Simulation summary

Q: What does PBE give for PbBi2O4 (C2/c)?
A: The formation energy per atom is -1.2 eV per atom.

Task: estimate the PBEsol result for LuCo₂Si₂ (I4/mmm).
Answer: formation energy per atom -0.9 eV per atom

Q: What does r²SCAN give for Ba2O(O2) (P4mm)?
A: The formation energy per atom is -2.3 eV per atom.

Q: What does r²SCAN give for SrCo₄Si₂P₁₀ (Pnnm)?
A: The formation energy per atom is -0.5 eV per atom.

Task: estimate the r²SCAN result for YFeSi₂ (Cmcm).
Answer: formation energy per atom -0.6 eV per atom

Task: estimate the PBEsol result for Ca₂IrH₆ (Fm3̄m).
Answer: formation energy per atom -0.7 eV per atom

Task: estimate the vdW-DF3-opt2 result for In₄NbMoS₄ (P6̄m2).
Answer: formation energy per atom -0.6 eV per atom

Task: estimate the r2SCAN+rVV10 result for Rb4NaBi2 (R-3m).
Answer: formation energy per atom -0.5 eV per atom

Task: estimate the r²SCAN result for CaCdSn (P6̄2m).
Answer: formation energy per atom -0.6 eV per atom

Q: What does r²SCAN give for HoCuSnCl6 (P3)?
A: The formation energy per atom is -1.6 eV per atom.

Task: estimate the HSE06 result for CuTlSi₂P₄ (I4̄).
Answer: formation energy per atom -0.2 eV per atom

Experimentally, CaS (Fm-3m) has a formation enthalpy of -480 kJ/mol (298 K).
Q: What does r2SCAN+rVV10 give for rock-salt CaS (Fm-3m)?
A: The formation energy per atom is -2.5 eV per atom.